r2SCAN+rVV10 predicts that trigonal Tl2TcF6 [#164] has a max. atomic moment of 1.72 μ_B, a saturation magnetization of 0.00 T and a magnetic energy difference ΔE = E_other − EFM (lowest-energy other order) of -1 meV per magnetic atom.

r2SCAN+U predicts that SrPrCrO4 [I4mm] has a V/N of 13.1 Å³ per atom.

r2SCAN+U gives K3TiCl3F3 [Cmm2] a density of 2.42 g/cc and an E_hull (compound itself excluded from the hull) of 59 meV/atom.

DFT (r2SCAN) predicts that rhombohedral Li2MnReO6 [#146] has a heat of formation of -2.00 eV atom⁻¹.

r2SCAN+rVV10 predicts that trigonal BaCdZnP2 [#156] has a heat of formation of -0.74 eV atom⁻¹.

r2SCANh predicts that BaZn(SeO3)2 [P212121] has a net spin moment of 0.00 μB/atom.

In the lab, Nd2O3 (P-3m1) shows a band gap of 4.8 eV (optical spectra). hybrid DFT (HSE06) gives B-type Nd2O3 [C2/m] (remark: 4f levels left out) a computed energy gap of 5.14 eV.

r2SCAN+rVV10 gives orthorhombic RbI2Br [#62] a heat of formation of -1.01 eV atom⁻¹.

DFT (r2SCAN) gives monoclinic MnFe2InO4(OH)4 [#4] a V/N of 8.7 Å³ per atom.

r2SCAN+rVV10 predicts that triclinic Ag3Au5S4 [#2] has a bulk modulus of 49 GPa, a modulus of elasticity in shear of 7 GPa and an E-modulus of 21 GPa.

hybrid DFT (HSE06) gives tetragonal SrBiO2Br [#107] a computed energy gap of 2.95 eV.

r2SCAN+rVV10 gives tetragonal Bi2O2ICl [#99] a V/N of 21.6 Å³ per atom.

r2SCAN+D4 predicts that monoclinic (PF3)(NH3) [#8] has a V/N of 12.6 Å³ per atom.

r2SCAN+U predicts that monoclinic BeCrF6 [#5] has a heat of formation of -2.92 eV atom⁻¹.

r2SCAN+U gives monoclinic Ti2ClF5 [#8] a density of 2.74 g/cc and an E_hull (compound itself excluded from the hull) of 32 meV/atom.

hybrid DFT (HSE06) gives orthorhombic ruthenium diboride [#62] a computed direct gap Eg^dir of 1.04 eV.

hybrid DFT (HSE06) predicts that BeV2O6 [I-42d] has a computed energy gap of 3.69 eV.

DFT (r2SCAN) predicts that Tl2AgGaF6 [I4/m] has a V/N of 15.9 Å³ per atom.

rev-vdW-DF2 predicts that rhombohedral CsNaO [#166] has a density of 4.06 g/cc and an E_hull (compound itself excluded from the hull) of 13 meV/atom.

DFT-PBE predicts that orthorhombic TaPdSi [#62] has a heat of formation of -0.61 eV atom⁻¹.

hybrid DFT (HSE06) gives CuGa2AlO5 [P-6m2] a net spin moment of 0.00 μB/atom.

DFT (r2SCAN) gives hexagonal titanium orthosilicate [#186] a net spin moment of 0.00 μB/atom.

r2SCAN+U predicts that monoclinic TiWCl6 [#5] has a density of 3.57 g/cc and an E_hull (compound itself excluded from the hull) of 6 meV/atom.

hybrid DFT (HSE06) gives rhombohedral Sc2PdHgSn2 [#160] a net spin moment of 0.00 μB/atom.

In experiments on NaBiO2 (C2/c), the volume is 15.60 Å³/atom (diffraction). DFT-PBE predicts that monoclinic NaBiO2 [#15] (spin-paired calculation) has a V/N of 16.1 Å³ per atom.

DFT (r2SCAN) predicts that tetragonal Li3Ni3Ge2 [#115] has a net spin moment of 0.00 μB/atom.

r2SCAN+U gives cubic HeFe2F6 [#225] a heat of formation of -2.33 eV atom⁻¹.

r2SCAN+U gives tetragonal MnCrTcO6 [#102] a V/N of 10.0 Å³ per atom.

r2SCAN+rVV10 gives BaNiSi2O6 [I4/mmm] a heat of formation of -2.77 eV atom⁻¹.

DFT (r2SCAN) gives monoclinic NaTi3TeS4 [#11] a V/N of 20.3 Å³ per atom.

DFT (r2SCAN) gives tetragonal NdCuGa3 [#107] (remark: 4f moments left out) a net spin moment of 0.00 μB/atom.

r2SCAN+D4 gives triclinic C5H2NBrCl4 [#1] (spin-paired calculation) a heat of formation of -0.04 eV atom⁻¹.